K2(NO2)(NO3) (P1, no. 1) by r2SCAN+rVV10 => bulk modulus B 17 GPa
HgCd5O6 (C2/m, no. 12) by r2SCAN meta-GGA => bulk modulus B 145 GPa
hexagonal Pd2Si by r2SCAN meta-GGA => bulk modulus B 192 GPa
CaRh4Bi12 (Im-3, no. 204) by r2SCAN meta-GGA => bulk modulus B 77 GPa
chalcopyrite CuInS2 by r2SCAN+rVV10 => bulk modulus B 77 GPa; vs expt.: bulk modulus 75 GPa
Tl5I2Cl3 (C2/m, no. 12) by r2SCAN+rVV10 => bulk modulus B 19 GPa
HfPtAl (P-62c) by r2SCAN meta-GGA => bulk modulus B 175 GPa
Sc3Tl (Pm-3m, no. 221) by r2SCAN meta-GGA => bulk modulus B 66 GPa
Hf2NbMn8Al (P3m1, no. 156) by r2SCAN meta-GGA => bulk modulus B 94 GPa
Si2Te (P-1, no. 2) by r2SCAN+U+rVV10 => bulk modulus B 32 GPa
Sc3SeS2 (Immm, no. 71) by r2SCAN+rVV10 => bulk modulus B 102 GPa
VSiAs (P4/nmm, no. 129) by r2SCAN meta-GGA => bulk modulus B 158 GPa
NbPSe (Immm, no. 71) by r2SCAN meta-GGA => bulk modulus B 133 GPa
LaPtSi2 (Cmcm) by r2SCAN meta-GGA => bulk modulus B 124 GPa
Sc5Bi4Te (I4/m, no. 87) by DFT (PBEsol) => bulk modulus B 66 GPa
Pb4SeS3 (R-3m) by r2SCAN+rVV10 => bulk modulus B 59 GPa
TlCa2Pb2Te5 (I4/mmm, no. 139) by r2SCAN meta-GGA => bulk modulus B 39 GPa
EuPd2Al (Pnma) by r2SCAN meta-GGA => bulk modulus B 86 GPa
Li2Rh2C (P4/mmm, no. 123) by r2SCAN+rVV10 => bulk modulus B 127 GPa
Ca3Co16SnO32 (R3m, no. 160) by r2SCAN+U => bulk modulus B 115 GPa
TiTaRe2 (Fm-3m, no. 225) by r2SCAN meta-GGA => bulk modulus B 272 GPa
Y3Al (Pm-3m, no. 221) by r2SCAN meta-GGA => bulk modulus B 49 GPa
ScW(PO4)3 (R-3, no. 148) by r2SCAN meta-GGA => bulk modulus B 56 GPa
melilite-type Ca2CoSi2O7 by r2SCAN+U => bulk modulus B 97 GPa